DFT results

formula	symmetry	case	theory	result	lab value
monoclinic GeO4Si	C2	-	r²SCAN	theoretical minimum direct band gap 5.102 eV	-
monoclinic C8H10	P21/c	-	revTPSS	theoretical minimum direct band gap 4.530 eV	-
SiO2	P21	-	HSE06	theoretical minimum direct band gap 7.419 eV	SiO2 (P42/mnm): optical gap = 8.75 eV (single crystal, 290 K, optical absorption threshold)
rhombohedral Cd2S4Se3Zn5	R3m	-	GGA-PBEsol	theoretical minimum direct band gap 0.737 eV	-
monoclinic Sn3O4 (tritin tetroxide)	P21/c	-	HSE12s	theoretical minimum direct band gap 2.975 eV	-
monoclinic I3N3W2	Pm	with the lattice vectors of U2N3I3	HSEsol	theoretical minimum direct band gap 0.958 eV	-
W4S4Te3Se	Cm	-0.8% uniaxial strain along [010]	HSE06+D3(BJ)	theoretical minimum direct band gap 0.531 eV	-
orthorhombic GaKTe2	Cccm	-	HSEsol	theoretical minimum direct band gap 1.829 eV	-
trigonal CaH2O2	P-3m1	-	HSE06	theoretical minimum direct band gap 6.132 eV	-
monoclinic GeBr4 (germanium tetrabromide)	C2/c	P = 8 GPa	HSE12s	theoretical minimum direct band gap 4.037 eV	-
Ga5Al3P8	Amm2	-3% uniaxial strain along [001], other dimensions held	HSE06	theoretical minimum direct band gap 2.009 eV; ΔE vs. the undeformed cell 8.296 meV per atom; uniaxial stress (tension positive) -4.313 GPa	-
SO3	P-421c	at 4 GPa	LC-ωPBE	theoretical minimum direct band gap 13.62 eV	-
tetragonal C24H20Si	P-421c	-0.5% biaxial strain parallel to (110)	HSE06+D3	theoretical minimum direct band gap 5.159 eV; ΔE vs. the undeformed cell -0.009 meV per atom; average in-plane stress (tensile positive) -0.062 GPa	-
K2AgAuTe2	C2/m	-	DSH	theoretical minimum direct band gap 3.504 eV	-
trigonal CrSe4Te2W2	P3m1	P = 4 GPa	evGW0@r²SCAN	theoretical minimum direct band gap 0.889 eV	-
tetragonal Bi3Mg4Rb	P4/mmm	-	HSE06	theoretical minimum direct band gap 1.073 eV; direction-averaged hole mass mh (harmonic mean) 0.445 mₑ	-